Calculated properties

Measurements on AgGaTe2 (I-42d) find a band gap of 1.32 eV.
Task: estimate the DD-RSH-CAM with spin-orbit coupling result for chalcopyrite silver gallium ditelluride.
Answer: calculated energy gap 1.31 eV